[PET-OMat-S (machine-learned potential)] matlockite-type BaFCl (P4/nmm) (remark: without LO-TO splitting): highest Γ-point phonon frequency = 270 cm^-1
[SevenNet-0 (machine-learned potential)] WCo3 (#221) (remark: without LO-TO splitting): highest Γ-point phonon frequency = 223 cm^-1
[MACE-MPA-0 (machine-learned potential)] ordered Hg0.5Cd0.5S0.5Se0.5 (#156) (remark: without LO-TO splitting): highest Γ-point phonon frequency = 236 cm^-1
[DFT-PBEsol] YInAl2N4 (#12) (remark: without LO-TO splitting): highest Γ-point phonon frequency = 637 cm^-1
[PET-OMat-S (machine-learned potential)] calcium titanium trioxide (CaTiO3) (#160), on the lattice of SrTiO3 (remark: without LO-TO splitting): highest Γ-point phonon frequency = 589 cm^-1
[MACE-MPA-0 (machine-learned potential)] beryllium selenate (BeSeO4) (#82) (remark: without LO-TO splitting): highest Γ-point phonon frequency = 845 cm^-1
[optB88-vdW] bulk Janus 3R-MoSSe (remark: without LO-TO splitting): highest Γ-point phonon frequency = 420 cm^-1 [measured: MoSSe (P3m1): highest zone-centre phonon 442 cm⁻¹ (film, 1 layer, 10 K, Raman)]
[DFT-PBE] ordered In0.5Al0.5As0.5Sb0.5 (#160) (remark: without LO-TO splitting): highest Γ-point phonon frequency = 331 cm^-1
[DFT (LDA)] W2MoSi6 (#21), -3.6% biaxial strain in the (010) plane, other dimensions held (remark: without LO-TO splitting): highest Γ-point phonon frequency = 489 cm^-1
[DFT-r2SCAN] GeSiO4 (P2), -0.5% uniaxial strain along [001] (remark: without LO-TO splitting): highest Γ-point phonon frequency = 1121 cm^-1
[PET-OMAD-S (machine-learned potential)] HfPt3Si4 (Pm) (remark: without LO-TO splitting): highest Γ-point phonon frequency = 386 cm^-1
[DFT (LDA)] InAl2BAs4 (#160) (remark: without LO-TO splitting): highest Γ-point phonon frequency = 630 cm^-1
[vdW-DF2] Ga2SbBi (#99), at 6 GPa (remark: doubtful: it relaxed to a cell whose proportions differ from the given one's by over 8%; without LO-TO splitting): highest Γ-point phonon frequency = 160 cm^-1
[DFT-r2SCAN] In2AlP2Sb (#119), -0.75% biaxial strain in the (001) plane (remark: without LO-TO splitting): highest Γ-point phonon frequency = 384 cm^-1
[SevenNet-0 (machine-learned potential)] Zr2V (#187) (remark: without LO-TO splitting): highest Γ-point phonon frequency = 168 cm^-1
[DFT-r2SCAN] vacancy-ordered double perovskite cesium hexachlorotellurate(IV), -2% biaxial strain in the (001) plane (remark: without LO-TO splitting): highest Γ-point phonon frequency = 282 cm^-1 [measured: unstrained Cs2TeCl6 (Fm-3m): highest zone-centre phonon 286 cm⁻¹ (powder, Raman)]
[PET-OMat-S (machine-learned potential)] FeCoB2 (#31) (remark: without LO-TO splitting): highest Γ-point phonon frequency = 730 cm^-1
[DFT-PBEsol] zirconium monosilicide (ZrSi) (#65), on the lattice of TiSi (remark: without LO-TO splitting): highest Γ-point phonon frequency = 445 cm^-1
[PET-OMat-S+D3(BJ) (machine-learned potential)] ZrSn3S8 (#166), -0.75% biaxial strain in the (0001) plane (remark: without LO-TO splitting): highest Γ-point phonon frequency = 328 cm^-1
[DFT-PBEsol] hexagonal close-packed elemental potassium (remark: without LO-TO splitting): highest Γ-point phonon frequency = 78 cm^-1
[PET-OMat-S (machine-learned potential)] PdAgSn2Al2 (#187) (remark: without LO-TO splitting): highest Γ-point phonon frequency = 264 cm^-1
[PW91] RbSnBr3 (Pm-3m), at 2 GPa (remark: without LO-TO splitting): highest Γ-point phonon frequency = 118 cm^-1
[DFT-PBE] AgCuO (#67), +3.6% uniaxial strain along [001], other dimensions held (remark: without LO-TO splitting): highest Γ-point phonon frequency = 630 cm^-1
[MACE-MPA-0 (machine-learned potential)] WNbO4 (#65) (remark: doubtful: it relaxed to a cell whose proportions differ from the given one's by over 8%; without LO-TO splitting): highest Γ-point phonon frequency = 398 cm^-1
[Stillinger-Weber (force field)] CdZnS2 (P3m1) (remark: without LO-TO splitting): highest Γ-point phonon frequency = 448 cm^-1
[DFT-PBE] MgZn2S2Se (P3m1), +3% biaxial strain in the (0001) plane (remark: without LO-TO splitting): highest Γ-point phonon frequency = 334 cm^-1
[SevenNet-0 (machine-learned potential)] cubic hafnium(IV) oxide (remark: without LO-TO splitting): highest Γ-point phonon frequency = 585 cm^-1 [measured: HfO2 (P21/c): highest zone-centre phonon 773 cm⁻¹ (Raman scattering)]
[MACE-MPA-0+D3(BJ) (machine-learned potential)] SrTi2B2O7 (#155) (remark: without LO-TO splitting): highest Γ-point phonon frequency = 1139 cm^-1
[DFT-r2SCAN] WC-type vanadium(IV) carbide, +2% biaxial strain in the (0001) plane (remark: without LO-TO splitting): highest Γ-point phonon frequency = 501 cm^-1
[DFT-PBE] NbMo (#65), +1.5% biaxial strain in the (100) plane (remark: without LO-TO splitting): highest Γ-point phonon frequency = 227 cm^-1
[MACE-MPA-0 (machine-learned potential)] CdZn2OTe2 (#8) (remark: without LO-TO splitting): highest Γ-point phonon frequency = 438 cm^-1
[LAK] iron monoaluminide (FeAl) (#221) (remark: doubtful; without LO-TO splitting): highest Γ-point phonon frequency = 323 cm^-1